First-principles data

Formula, Symmetry, Theory, V/N [Å^3/atom], measured
RhSn, P213, r2SCAN, 17.1, volume 16.92 Å³/atom (diffraction)
In₂Ti₄N₅, P3̄m1, r2SCAN, 12.4, -
LaAl₆, Cmmm, PBEsol, 19.6, -
NiCu3Al7, R3m, r2SCAN, 14.9, -